crystal & space group & system & functional & remark & computed band-gap energy [eV] & lab value \\
\hline
tetragonal Ba2As & No. 139 & (100) surface, 12.3 Å slab & PBEsol & - & 0.0 & - \\
tetragonal Mo3Nb2Ta & No. 123 & (110) surface, 9.0 Å slab & v2-sregTM & - & 0.0 & - \\
hexagonal Ga6Au3Sr2 & No. 189 & - & PBEsol & - & 0.0 & - \\
tetragonal InNi2U2 & No. 127 & (100) surface, 11.2 Å slab & PBEsol+SOC & doubtful & 0.0 & - \\
tetragonal Ni5Pd2Fe & No. 139 & (100) surface, 3.6 Å slab & HSE06 & - & 0.0 & - \\
orthorhombic GaNi2Ge2 & No. 59 & (100) surface, 6.0 Å slab & HISS+SOC & - & 0.0 & - \\
orthorhombic Ag4Zr & No. 71 & (001) surface, 7.3 Å slab & HSE06 & - & 0.0 & - \\
tetragonal FeCa4O5 & No. 87 & (100) surface, 14.7 Å slab & MS-B86bl & - & 0.4 & - \\
La2PdCuGe2 & P-6m2 & (11-20) surface, 6.4 Å film & optB88-vdW & - & 0.0 & - \\
monoclinic V3CaO8 & No. 12 & (110) surface, 14.0 Å slab & HSE06 & - & 2.5 & - \\
hexagonal In5PtY3 & No. 189 & - & HSEsol & - & 0.0 & - \\
cubic PdRb2F6 & No. 225 & (111) surface, 4.9 Å slab & HSE06 & - & 4.9 & - \\
monoclinic SiO2 & No. 14 & (001) surface, 12.3 Å slab & HSE06 & - & 7.5 & bulk SiO2 (hexagonal, P3121): band gap 8.9 eV (direct) \\
monoclinic NiCo8PdCu & No. 8 & - & HSE06 & doubtful: it relaxed to a cell whose proportions differ from the given one's by over 8% & 0.0 & - \\
monoclinic NiHf2P & No. 11 & - & LDA & - & 0.0 & - \\
cubic KI & No. 225 & - & PBE0 & - & 5.7 & band gap 6.0 eV (rocksalt) \\
orthorhombic ordered Mo0.5W0.5Pd2 & No. 59 & - & r²SCAN & - & 0.0 & - \\
monoclinic Ni3Pt & No. 12 & (010) surface, 7.8 Å slab & HSE06 & - & 0.0 & - \\
trigonal PbCs2F6 & No. 164 & (10-10) surface, 11.1 Å slab & HSE06 & - & 6.0 & - \\
orthorhombic GaAu & No. 62 & - & HSE06 & - & 0.0 & band gap 0 eV (a metal, no gap) \\
hexagonal IrSc6Sb2 & No. 189 & - & HSE12 & - & 0.0 & - \\
monoclinic Ga6In2Se7S & No. 8 & - & rVV10 & - & 0.2 & - \\
orthorhombic PdCaP & No. 26 & - & vdW-DF2 & - & 0.0 & - \\
monoclinic Cu4Ca3Si2 & No. 12 & (010) surface, 6.0 Å slab & HSE06 & - & 0.0 & - \\